Computed values

Ga3 Mn2 [No. 164] by r2SCAN => formation energy per atom -0.15 eV per atom
N4 W1 Zr4 [No. 87], (001) surface plane by r2SCAN => surface energy per unit area 1.79 J m-2
Ge2 O7 Sr3 [No. 139] by r2SCAN+rVV10 => formation energy per atom -2.66 eV per atom
alpha-WB [I41/amd] by r2SCAN => ρ 15.64 g cm⁻³, energy relative to the most stable decomposition products -59 meV per atom, cohesive energy (E$_{coh}$) 7.45 eV per atom, N(E$_F$) 0.28 per eV per atom; vs observed: density = 15730 kg/m³ (tetragonal), cohesive energy = 7.73 eV per atom (tetragonal, atomization energy from thermochemical data at 298 K)
Nb3 Te4 [No. 176] by r2SCAN, Reuss's bound at 300 K => r2SCAN Reuss-averaged bulk modulus at 300 K 56.8 GPa; vs observed: bulk modulus = 70 GPa (synchrotron powder X-ray diffraction in a diamond anvil cell)
La1 O11 Sr2 Ta3 [No. 71] by r2SCAN => shear modulus μ 73 GPa, E-modulus 185 GPa
Mn2Ru4GaGe [R-3m] by r2SCAN => volume per atom 13.3 Å³ per atom
Si1 W2 [No. 140] by optB86b-vdW => formation energy per atom -0.11 eV per atom